Calculated properties

When CaYB$_{2}$S$_{6}$ (R-3) is calculated with DFT-r2SCAN, the lattice constant a is 6.159 Å, the lattice constant c is 20.84 Å, the density is 2.496 g/cm³, the mean distance to the nearest neighbour is 2.004 Å, the shortest distance from Ca to its first shell of neighbours is 2.840 Å and the longest distance from Ca to its first shell of neighbours is 2.840 Å.
When Ga4SeS3 (P1) is calculated with HSE06+D3, the lattice constant a is 3.636 Å, the lattice constant b is 6.294 Å, the lattice constant c is 8.252 Å, the density is 4.128 g/cm³ and the mean distance to the nearest neighbour is 2.348 Å.
We ran DFT-r2SCAN on Cd$_{7}$HgS$_{7}$Se (R3m) and found that its lattice constant a is 4.186 Å, its lattice constant c is 82.09 Å, its density is 5.162 g/cm³ and its mean distance to the nearest neighbour is 2.556 Å.
When post-perovskite Fe2O3 (Cmcm) (-2.4% biaxial strain in the (001) plane) is calculated with DFT-r2SCAN, the lattice constant a is 2.765 Å, the lattice constant b is 9.177 Å, the lattice constant c is 7.444 Å, the density is 5.614 g/cm³, the mean distance to the nearest neighbour is 1.979 Å and the shortest distance from Fe to its first shell of neighbours is 1.976 Å. As measured, unstrained Fe2O3 (haematite, R-3c) has a density of 5.2 g/cm³.
We ran DFT-r2SCAN on RuPd$_{2}$Pt$_{6}$ (Immm) and found that its lattice constant a is 3.922 Å, its lattice constant b is 8.277 Å, its lattice constant c is 8.341 Å, its density is 18.20 g/cm³ and its mean distance to the nearest neighbour is 2.732 Å.
When β-Al2TiO5 (Cmcm) (+2% uniaxial strain along [001]) is calculated with DFT-r2SCAN, the lattice constant a is 3.566 Å, the lattice constant b is 9.336 Å, the lattice constant c is 9.858 Å, the density is 3.680 g/cm³, the mean distance to the nearest neighbour is 1.847 Å and the shortest distance from O to its first shell of neighbours is 1.827 Å. In the lab, Al2TiO5 (orthorhombic pseudobrookite type, Cmcm) shows a = 3.593, b = 9.431, c = 9.637 Å (powder, 300 K, Cmcm setting, time-of-flight neutron diffraction, on the paper's own axes). In the lab, unstrained Al2TiO5 (Cmcm) shows a density of 3.73 g/cm³ (298 K).
When HfVS4 (P-3m1) is calculated with rVV10, the lattice constant a is 3.509 Å, the lattice constant c is 11.46 Å, the density is 4.859 g/cm³ and the mean distance to the nearest neighbour is 2.485 Å.
We ran DFT-r2SCAN on In$_{3}$AlNAs$_{3}$ (P3m1) (+2.4% biaxial strain in the (0001) plane) and found that its lattice constant a is 4.139 Å, its lattice constant c is 13.15 Å, its density is 5.195 g/cm³, its mean distance to the nearest neighbour is 2.422 Å, its longest distance from In to its first shell of neighbours is 2.658 Å and its strain normal to the (0001) plane is -1.388 %.
When Cd5ZnS2Te4 (Cm) (+3% biaxial strain in the (001) plane) is calculated with DFT-HSE06, the lattice constant a is 23.57 Å, the lattice constant b is 4.565 Å, the lattice constant c is 7.579 Å, the density is 5.227 g/cm³, the mean distance to the nearest neighbour is 2.647 Å and the shortest distance from Zn to its first shell of neighbours is 2.391 Å.
When Ti$_{2}$Co$_{4}$AlCu (P4/mmm) (at 10 GPa) is calculated with DFT-PBEsol, the lattice constant a is 3.836 Å, the lattice constant c is 12.10 Å, the density is 7.875 g/cm³, the mean distance to the nearest neighbour is 2.419 Å and the mean distance from the Al site to its 12 nearest neighbours is 2.520 Å.
When In$_{3}$BN$_{4}$ (R-3m) (at 6 GPa) is calculated with DFT-PBEsol, the lattice constant a is 3.080 Å, the lattice constant c is 30.60 Å, the density is 8.148 g/cm³, the mean distance to the nearest neighbour is 2.154 Å and the mean distance from the N site to its first shell of neighbours is 2.165 Å.
When K$_{2}$CrSi$_{3}$O$_{9}$ (P1) is calculated with PBE+U, the lattice constant a is 7.648 Å, the lattice constant b is 7.661 Å and the lattice constant c is 7.665 Å.
When LaCuGa$_{3}$ (I4mm) (+1% uniaxial strain along [110]) is calculated with DFT-r2SCAN, the lattice constant a is 4.305 Å, the lattice constant c is 10.34 Å, the density is 7.134 g/cm³, the mean distance to the nearest neighbour is 2.585 Å, the shortest distance from Ga to its first shell of neighbours is 2.411 Å and the longest distance from Ga to its first shell of neighbours is 2.670 Å. In experiments on unstrained LaCuGa3 (I4mm), a = 4.284, c = 10.448 Å (293 K, diffraction).
When 1T-NbSe$_{2}$ (-1.2% uniaxial strain along [11-20]) is calculated with r2SCAN+D3(BJ), the lattice constant a is 3.479 Å, the lattice constant c is 6.257 Å, the density is 6.400 g/cm³, the mean distance to the nearest neighbour is 2.594 Å, the shortest distance from Nb to its first shell of neighbours is 2.594 Å and the longest distance from Nb to its first shell of neighbours is 2.599 Å. Measurements on unstrained NbSe2 (1T, P-3m1) find a = 3.53, c = 6.29 Å. Measurements on unstrained NbSe2 (2H, P63/mmc) find a density of 6.3 g/cm³.
When Co$_{2}$Cu$_{4}$AgAl (Pmm2) is calculated with DFT-PBEsol, the lattice constant a is 2.641 Å, the lattice constant b is 3.445 Å, the lattice constant c is 10.57 Å, the density is 8.752 g/cm³ and the mean distance to the nearest neighbour is 2.503 Å.
We ran DFT-PBEsol on Ba4AlInSn2As2 (Pm) and found that its lattice constant a is 8.018 Å, its lattice constant b is 4.675 Å, its lattice constant c is 9.794 Å, its density is 5.069 g/cm³, its mean distance to the nearest neighbour is 2.812 Å and its β of the conventional cell is 105.8 °.
When ZrSiO4 (I41/amd) (+2% biaxial strain in the (110) plane) is calculated with DFT-HSE06, the lattice constant a is 6.606 Å, the lattice constant c is 6.092 Å, the density is 4.585 g/cm³, the mean distance to the nearest neighbour is 1.715 Å, the shortest distance from O to its first shell of neighbours is 1.632 Å and the longest distance from O to its first shell of neighbours is 1.632 Å. When unstrained ZrSiO4 (zircon, I41/amd) is measured, a = 6.59, c = 5.94 Å and the density is 4.7 g/cm³ (298 K).
We ran DFT-r2SCAN on Hf$_{2}$Ti$_{2}$IrCu (P4/mmm) (-1.2% biaxial strain in the (001) plane) and found that its lattice constant a is 3.055 Å, its lattice constant c is 10.76 Å, its density is 11.71 g/cm³, its mean distance to the nearest neighbour is 2.753 Å, its shortest distance from Ir to its first shell of neighbours is 2.690 Å and its longest distance from Ir to its first shell of neighbours is 2.690 Å.
When Ru$_{4}$NiSi$_{5}$ (C2/m) is calculated with DFT-PBEsol, the lattice constant a is 12.15 Å, the lattice constant b is 4.109 Å, the lattice constant c is 5.036 Å, the density is 8.252 g/cm³, the mean distance to the nearest neighbour is 2.476 Å and the β of the conventional cell is 105.0 °.
We ran DFT-HSE06 on Ca$_{3}$Mg$_{6}$Sb$_{2}$PAs$_{3}$ (P31m) and found that its lattice constant a is 7.684 Å, its lattice constant c is 7.246 Å, its density is 3.430 g/cm³ and its mean distance to the nearest neighbour is 2.740 Å.
When NaLaTa$_{2}$O$_{6}$ (Fm-3m) is calculated with DFT-PBEsol, the lattice constant a is 7.984 Å, the density is 8.090 g/cm³ and the mean distance to the nearest neighbour is 2.161 Å.
We ran DFT-PBEsol on Fe$_{3}$Si$_{2}$ (R-3m) (-2.25% biaxial strain in the (0001) plane) and found that its lattice constant a is 4.725 Å, its lattice constant c is 18.19 Å, its density is 6.339 g/cm³, its mean distance to the nearest neighbour is 2.349 Å, its shortest distance from Si to its first shell of neighbours is 2.356 Å and its longest distance from Si to its first shell of neighbours is 2.445 Å.
We ran DFT-r2SCAN on Sn4SSeTe2 (Cmmm) (at 2 GPa) and found that its lattice constant a is 8.628 Å, its lattice constant b is 12.18 Å, its lattice constant c is 4.299 Å, its density is 6.184 g/cm³, its mean distance to the nearest neighbour is 3.011 Å and its shortest distance from Sn to its first shell of neighbours is 2.964 Å.
When Zr$_{2}$Mn$_{6}$B (Fm-3m) (spins 120° order) is calculated with DFT-PBEsol, the lattice constant a is 7.650 Å, the density is 7.758 g/cm³ and the mean distance to the nearest neighbour is 2.199 Å.
When BaNi$_{4}$O$_{8}$ (R-3m) is calculated with DFT-r2SCAN, the lattice constant a is 5.669 Å, the lattice constant c is 19.03 Å, the density is 4.704 g/cm³ and the mean distance to the nearest neighbour is 1.946 Å.
When Hf$_{2}$Zr$_{2}$C$_{3}$O (R-3m) (at 5 GPa) is calculated with DFT-r2SCAN, the lattice constant a is 3.272 Å, the lattice constant c is 31.92 Å, the density is 9.957 g/cm³, the mean distance to the nearest neighbour is 2.273 Å, the shortest distance from O to its first shell of neighbours is 2.370 Å and the longest distance from O to its first shell of neighbours is 2.370 Å.
We ran DFT-PBEsol on LaZn$_{2}$ (Imma) and found that its lattice constant a is 4.605 Å, its lattice constant b is 7.523 Å, its lattice constant c is 7.283 Å, its density is 7.100 g/cm³, its mean distance to the nearest neighbour is 2.755 Å and its shortest distance from Zn to its first shell of neighbours is 2.580 Å. In experiments on it, a = 4.677, b = 7.615, c = 7.749 Å (diffraction, on the paper's own axes).
When Sn$_{2}$Ge$_{9}$Si$_{5}$ (R3m) is calculated with DFT-r2SCAN, the lattice constant a is 4.033 Å, the lattice constant c is 79.35 Å, the density is 4.597 g/cm³ and the mean distance to the nearest neighbour is 2.440 Å.
We ran DFT-r2SCAN on MgRhNiIn (F-43m) and found that its lattice constant a is 6.222 Å, its density is 8.293 g/cm³ and its mean distance to the nearest neighbour is 2.694 Å.
When Hf$_{3}$Mn$_{2}$Ag (P4/mmm) (at 5 GPa) is calculated with DFT-r2SCAN, the lattice constant a is 3.127 Å, the lattice constant c is 10.04 Å, the density is 12.73 g/cm³, the mean distance to the nearest neighbour is 2.705 Å, the shortest distance from Hf to its first shell of neighbours is 2.630 Å and the longest distance from Hf to its first shell of neighbours is 3.127 Å.
We ran DFT-r2SCAN on Sn2Si5C (I-4) (+1.2% biaxial strain in the (001) plane) and found that its lattice constant a is 5.549 Å, its lattice constant c is 10.45 Å, its density is 4.024 g/cm³, its mean distance to the nearest neighbour is 2.168 Å, its shortest distance from Si to its first shell of neighbours is 1.951 Å and its longest distance from Si to its first shell of neighbours is 2.364 Å.
We ran DFT-r2SCAN on Cd$_{3}$Zn$_{3}$S$_{2}$Se$_{4}$ (Pm) (+0.8% biaxial strain in the (001) plane) and found that its lattice constant a is 7.165 Å, its lattice constant b is 4.124 Å, its lattice constant c is 10.07 Å, its density is 5.098 g/cm³, its mean distance to the nearest neighbour is 2.464 Å and its shortest distance from Cd to its first shell of neighbours is 2.545 Å.